Compound; Space group; Case; Functional; Remark; Result; expt.
Ag4Au2InSn; P3m1; 2 + 2 superlattice; TPSS; -; average DOS within approximately ±0.4 eV of the Fermi level 0.314 states/eV per atom; -
MoWIrCo; P4/mmm; 1 + 1 superlattice; LDA; -; average DOS within approximately ±0.4 eV of the Fermi level 0.690 states/eV per atom; -
trigonal YCu3AsP; P3m1; 1/1 SL; PBEsol; -; cell volume per atom 15.1 Å^3/atom; -
orthorhombic CrMnAs2; Pmn21; -; HSE06; doubtful: it relaxed to a cell whose proportions differ from the given one's by over 8%; net spin moment 1.75 μ_B/atom; -
tetragonal MnFePt2Ni4; P-4m2; 1/1 SL; PBEsol; -; "average DOS within approximately ±0.4 eV of the Fermi level 1.304 states/eV per atom; spin polarization near the Fermi level -3.19 %; largest atomic spin magnetic moment 3.053 μB"; -
tetragonal MnCu4ZnGa2; P4/mmm; -; MACE-MPA-0 (machine-learned potential); -; cell volume per atom 13.3 Å^3/atom; -
rhombohedral CeSnO4; R-3m; 1/1 SL; rev-vdW-DF2; -; "G_H 53.42 GPa; polycrystalline Young's modulus (Hill) 144.3 GPa; ν_H 0.351; polycrystalline longitudinal sound velocity 5.768 km s⁻¹; aggregate shear-wave velocity V_S 2.766 km s⁻¹; Debye temperature from elastic wave velocities 395.9 K"; -
trigonal Ti4SnSb; P-3m1; 2/2 SL; r2SCAN; -; "calculated density 6.584 g cm⁻³; average nearest-neighbor distance ⟨d_NN⟩ 2.757 Å; a-axis lattice constant 4.743 Å; c-axis lattice parameter 11.18 Å; mean separation ⟨d⟩ between tin and its 11 closest neighbors 2.938 Å; mean separation ⟨d⟩ between antimony and its 11 closest neighbors 2.927 Å"; -
Ta2Pd; P4/nmm; -; TASK; -; "reflectance (589 nm) 54.47 %; n(589 nm) 3.807; 589 nm extinction coefficient 3.216; n(193 nm) 1.843; 193 nm extinction coefficient 2.639"; -
trigonal Sr2VO3; P-3m1; -; PBEsol+DMFT; not the ground state; calculated bandgap 3.37 eV; -
tetragonal EuFCl; P4/nmm; -; HSEsol; -; largest atomic spin magnetic moment 6.733 μB; -
triclinic MgMnMo2O8; P-1; 2/2 SL; SevenNet-0 (machine-learned potential); not the ground state; cell volume per atom 11.7 Å^3/atom; -
orthorhombic Ag4InGa; Amm2; 1/1 SL; MACE-MPA-0 (machine-learned potential); -; bulk modulus B 64 GPa; -
tetragonal U2SbAsSe2; P-4m2; 1/1 SL; PBEsol; -; calculated bandgap 0.00 eV; -
monoclinic Mg3ZnSeSTe2; Pm; 2/2 SL; HSE06; -; average electron effective mass 0.22 mₑ; -
CaMnO2; Pmmn; 2 + 2 superlattice; PBEsol; -; net spin moment 1.25 μ_B/atom; -
tetragonal InVO4; I41/a; -; vdW-DF-cx; doubtful: it includes the strain energy of another functional's geometry; ΔH_f -2.20 eV/atom; -
tetragonal Sr2Pd4ZnGe3; P-4m2; -; revTPSS; doubtful: it includes the strain energy of another functional's geometry; ΔH_f -0.67 eV/atom; -
tetragonal PtAuNiGa; P4/nmm; 1/1 SL; SevenNet-l3i5 (machine-learned potential); -; cell volume per atom 15.2 Å^3/atom; -
zinc blende GaN; -; -; PBEsol; -; cell volume per atom 11.4 Å^3/atom; GaN (P63mc): volume 11.52 Å³/atom (diffraction)
Ba4Pt2AuZn; P-6m2; -; r2SCAN; -; ΔH_f -0.65 eV/atom; -
LaYIr2As2; Imm2; 1 + 1 superlattice; r2SCAN; -; cell volume per atom 21.2 Å^3/atom; -
tetragonal La2FeRuAl6; P4/mmm; 2/2 SL; r2SCAN; -; average DOS within approximately ±0.4 eV of the Fermi level 0.320 states/eV per atom; -
hexagonal BaSrNi2S6; P-6m2; 1/1 SL; HSE06; -; cell volume per atom 21.0 Å^3/atom; -